First-principles data

zinc tin nitride (R3m), point defect V_{Zn}×, periodic cell with 28 atoms / r2SCAN / total spin moment per cell 2.074 μB / largest local magnetic moment (spin contribution) 0.399 μB
CoCu (P-6m2), (11-20) surface, 7.4 Å film / PBE / electron work function 3.85 eV
scandium orthotantalate (Cmc2_1) / revPBE / volume 13.3 Å3/atom
CoPd (P-6m2) / r2SCAN / density of states within about 0.2 eV of the Fermi energy 0.882 states/eV per atom / mean carrier speed at the Fermi energy 3.817 10⁵ m/s / spin polarization P close to the Fermi level -72.19 % / largest local magnetic moment (spin contribution) 2.152 μB [experiment: CoPd (alloy, Fm-3m): ordered moment = 2 μB (for Co, neutron diffuse scattering)]